{"formula": "orthorhombic NaTiSSe", "sg": "Pmm2", "xc": "LDA", "density [g cm⁻³]": 3.061, "⟨dNN⟩ [Å]": 2.425, "a [Å]": 3.876, "length of lattice vector b [Å]": 3.920, "length of lattice vector c [Å]": 6.494, "average Na-site bond length (4 nearest neighbors) [Å]": 2.734}
{"formula": "orthorhombic W₂GeSiO₈", "sg": "Cmm2", "xc": "PBEsol", "density [g cm⁻³]": 8.404, "⟨dNN⟩ [Å]": 1.851, "a [Å]": 6.190, "length of lattice vector b [Å]": 6.207, "length of lattice vector c [Å]": 6.134, "average W-site bond length (6 nearest neighbors) [Å]": 2.012}
{"formula": "monoclinic HfTiI₈", "sg": "P2", "xc": "PBE+D3(BJ)", "density [g cm⁻³]": 5.413, "⟨dNN⟩ [Å]": 2.713, "a [Å]": 6.896, "length of lattice vector b [Å]": 8.237, "length of lattice vector c [Å]": 7.055, "lattice angle β of the conventional cell [degrees]": 108.1}
{"formula": "orthorhombic InGaSb₂", "sg": "Pmmn", "case": "under 4 GPa pressure", "xc": "PBEsol", "density [g cm⁻³]": 7.424, "⟨dNN⟩ [Å]": 2.829, "minimum distance from In to its nearest neighbors [Å]": 2.865, "longest center-to-vertex distance in the In coordination polyhedron [Å]": 3.054, "volume change [%]": -19.96}
{"formula": "trigonal In₂PAs", "sg": "P3m1", "xc": "PBE", "density [g cm⁻³]": 4.973, "⟨dNN⟩ [Å]": 2.610, "a [Å]": 4.285, "length of lattice vector c [Å]": 7.045, "average In-site bond length (4 nearest neighbors) [Å]": 2.631}
{"formula": "CaAg4Sb2", "sg": "R-3m", "xc": "PBE", "density [g cm⁻³]": 7.471, "⟨dNN⟩ [Å]": 2.896, "a [Å]": 4.756, "length of lattice vector c [Å]": 24.34, "average Sb-site bond length (10 nearest neighbors) [Å]": 3.082}
{"formula": "monoclinic MoPdSi₂", "sg": "P2₁", "xc": "PBEsol", "density [g cm⁻³]": 7.684, "⟨dNN⟩ [Å]": 2.459, "a [Å]": 4.813, "length of lattice vector b [Å]": 4.718, "length of lattice vector c [Å]": 4.923, "lattice angle β of the conventional cell [degrees]": 91.69}
{"formula": "M-type LuTaO₄", "sg": "C2/c", "xc": "PBE", "density [g cm⁻³]": 9.543, "⟨dNN⟩ [Å]": 1.966, "a [Å]": 6.974, "length of lattice vector c [Å]": 5.064, "lattice angle β of the conventional cell [degrees]": 131.0, "expt.": "LuTaO4 (phase not stated): density 9.75 g/cm³"}
{"formula": "orthorhombic Pb₂ZrSnO₆", "sg": "Amm2", "xc": "PBEsol", "density [g cm⁻³]": 8.503, "⟨dNN⟩ [Å]": 2.137}
{"formula": "orthorhombic InB₂As₃", "sg": "Fmm2", "xc": "rev-vdW-DF2", "density [g cm⁻³]": 4.714, "⟨dNN⟩ [Å]": 2.060, "a [Å]": 7.104, "length of lattice vector b [Å]": 11.20, "length of lattice vector c [Å]": 6.395, "average As-site bond length (2 nearest neighbors) [Å]": 1.983}
{"formula": "cubic BaZrO3", "sg": "Pm-3m", "xc": "r²SCAN", "density [g cm⁻³]": 6.170, "⟨dNN⟩ [Å]": 2.277, "a [Å]": 4.206, "average Zr-site bond length (6 nearest neighbors) [Å]": 2.103, "expt.": "density 6.26 g/cm³ (pycnometry), a = 4.193 Å (polycrystal, X-ray diffraction)"}
{"formula": "hexagonal WTi₂NbS₈", "sg": "P6̄m2", "xc": "PBE+D3(BJ)", "density [g cm⁻³]": 4.802, "⟨dNN⟩ [Å]": 2.429, "a [Å]": 3.261, "length of lattice vector c [Å]": 23.62, "average Nb-site bond length (6 nearest neighbors) [Å]": 2.456}